Simulation summary

* HfZr<sub>2</sub>S<sub>4</sub>Se<sub>2</sub> [P-3m1]: r²SCAN+D3(BJ) volume 23.4 Å^3/atom
* Ca<sub>4</sub>As<sub>2</sub>ClI [R3m], R3m site ordering, fraction of unlike pairs = 20%: MACE-MPA-0 (machine-learned potential) volume 30.5 Å^3/atom
* AgRu [P4/mmm]: PET-OMat-S (machine-learned potential) volume 15.8 Å^3/atom
* ScMnSi [P4/nmm]: SevenNet-l3i5 (machine-learned potential) volume 16.3 Å^3/atom
* EuGe2-type barium disilicide, uniaxial strain ε = -0.8% along [11-20]: SevenNet-l3i5 (machine-learned potential) volume 25.8 Å^3/atom [measured: unstrained BaSi2 (P-3m1): volume = 25.20 Å³/atom (diffraction)]
* TaW<sub>7</sub> [P4/mmm], (100) biaxial strain, ε = -1%: N12 volume 15.8 Å^3/atom
* MoPt [Pmma], +1% uniaxial strain along [100]: HSE06 volume 15.0 Å^3/atom
* Pb2Ta2O7 [C2/m]: HSE06 volume 18.2 Å^3/atom